Q: What does DFT (PBEsol) give for rhombohedral ZrTaNbVC4 [R3m]?
A: The elastic constant C33 is 526.2 GPa and the elastic constant C44 is 232.7 GPa.

Q: What does DFT-LDA give for iodargyrite (AgI)?
A: The elastic constant C33 is 55.85 GPa, the elastic constant C44 is 4.40 GPa, the Poisson's ratio (Hill average) is 0.437, the longitudinal speed of sound in a polycrystal is 2.843 km/s, the transverse speed of sound in a polycrystal is 0.950 km/s and the elastic Debye temperature is 100.6 K.
As measured, AgI (P63mc) has a C33 of 35.4 GPa (wurtzite, 298 K), a C44 of 3.73 GPa (295 K), a Poisson's ratio of 0.4 (β) and a Debye temperature of 116 K (β, single crystal). As measured, AgI (phase not stated) has a longitudinal speed of sound of 2.29 km/s (298 K) and a transverse speed of sound of 0.88 km/s (298 K).